crystal	symmetry	system	theory	remark	result	measured
AlMo3C2 MAX phase	-	-	r2SCAN+rVV10	doubtful: it includes the strain energy of another functional's geometry	formation energy -0.07 eV/atom	-
wurtzite indium nitride	P63mc, hexagonal	ε_biax = +1.5% in the (10-10) plane, all other strains zero	GGA-PBEsol	-	lowest optical phonon at the zone centre (negative if imaginary) 84.32 cm⁻¹	-
B2AsSb	P-4m2, tetragonal	-	PBE+D3(BJ)	-	lowest optical phonon at the zone centre (negative if imaginary) 155.9 cm⁻¹	-
MnFeP	P4/nmm	-	PET-OMat-S (machine-learned potential)	-	volume 11.5 Å³/atom	-
Ta3NbC4	Pmm2	-	GGA-PBE	-	volume 11.6 Å³/atom	-
silicon carbide	P-6m2, hexagonal	-	rev-vdW-DF2	-	volume 9.1 Å³/atom	SiC (R3m): volume 10.35 Å³/atom (diffraction)
cubic boron nitride	-	-	PBE0	-	calculated band gap 6.64 eV	band gap 6.4 eV (cubic)
Pt8GeSi7	Pm	+1.5% shear strain between [100] and [001]	MACE-MPA-0 (machine-learned potential)	-	energy relative to the unstrained cell 1.015 meV/atom; shear stress 1.411 GPa	-
Gd3Si2O8Cl	C2/c	-	PBE+U	-	volume 13.7 Å³/atom	-
MoW2Ge3Si3	Cm, monoclinic	+0.75% axial strain in the [001] direction	GGA-PBEsol	-	longest distance from W to its first shell of neighbours 2.729 Å; mean transverse strain -0.110 %	-
hexagonal diamond Si	P63/mmc	-	PET-OMAD-S (machine-learned potential)	without LO-TO splitting	highest zone-center phonon 500 cm-1	highest zone-centre phonon 516 cm⁻¹ (4-layer polytype, powder, Raman at room temperature)
Ca2NCl	P-3m1	-	GGA-PBE	-	bulk modulus 55 GPa	-